Computed values

[PET-OMat-S (machine-learned potential)] HgBiAs [R3m] (remark: doubtful: it relaxed to a cell whose proportions differ from the given one's by over 8%): VRH shear modulus G = 7.09 GPa, E_Hill = 18.86 GPa, stiffness matrix element C11 = 42.24 GPa, stiffness matrix element C12 = 21.10 GPa, stiffness matrix element C13 = 11.61 GPa, stiffness matrix element C33 = 16.95 GPa
[HSE12s] LiAgIn2SeS3 [P1]: harmonic mean of the directional hole effective masses = 0.541 m_0, VRH shear modulus G = 17.42 GPa, E_Hill = 46.28 GPa, highest zone-center phonon frequency of the computed cell = 341.6 1/cm, ΔH_mix relative to LiAgIn2S4 (I-4) and LiAgIn2Se4 (I-4) = 2.688 meV/atom, polycrystalline Poisson's ratio ν (Hill average) = 0.329
[MACE-MPA-0 (machine-learned potential)] ZrIrCoAl [F-43m], +2.4% biaxial strain in the (001) plane: minimum optical phonon frequency ω_min at the Γ point (imaginary modes negative) = 142.4 1/cm
[r²SCAN] MgZnSn2As4 [I-4], +2% (100) biaxial strain, out-of-plane dimension fixed: average distance from each atom to its closest neighbor = 2.567 Å, minimum first-shell distance around Zn = 2.518 Å, longest Zn bond length in the first coordination shell = 2.520 Å
[PET-OMat-S (machine-learned potential)] B3PAsSb [Imm2]: θD from the mean sound velocity = 617.0 K
[WC] LiSc2TaO6 [R3], under biaxial strain of +0.75% in the (0001) plane: strain energy = 1.240 meV/atom, mean biaxial stress (tension positive) = 2.308 GPa
[HSE] Ge2SeTe [Pmm2] (remark: doubtful): calculated Eg = 0.37 eV
[GGA-PBEsol] C54 titanium disilicide [Fddd], under biaxial strain of -0.8% in the (100) plane: V/N = 13.6 Å³/atom [experiment: unstrained TiSi2 (Fddd): volume = 14.14 Å³/atom (diffraction)]
[HSE] K2PbBi2 [Ibam]: E_f = -0.24 eV atom⁻¹
[GFN1-xTB (tight binding)] BN [Fmm2], +6.75% shear strain between [001] and [100]: minimum optical phonon frequency ω_min at the Γ point (imaginary modes negative) = 633.6 1/cm
[rVV10] SiP [P-3m1]: V/N = 21.0 Å³/atom [experiment: SiP (Cmc21): volume = 20.64 Å³/atom (293 K, diffraction)]
[r²SCAN] KYTe2 [P-3m1]: V/N = 36.2 Å³/atom
[PET-OMat-S (machine-learned potential)] NbVPt8 [Cmmm]: incompressibility = 229 GPa
[GGA-PBEsol] InScAl3N5 [R3m], +1.2% [0001] uniaxial strain: V/N = 12.3 Å³/atom
[GGA-PBEsol] NiB2 [P63/mmc] (remark: without LO-TO splitting): maximum zone-center phonon frequency (no LO-TO splitting) = 664 1/cm
[HISS] Ti4IrRh [P4/mmm]: V/N = 15.0 Å³/atom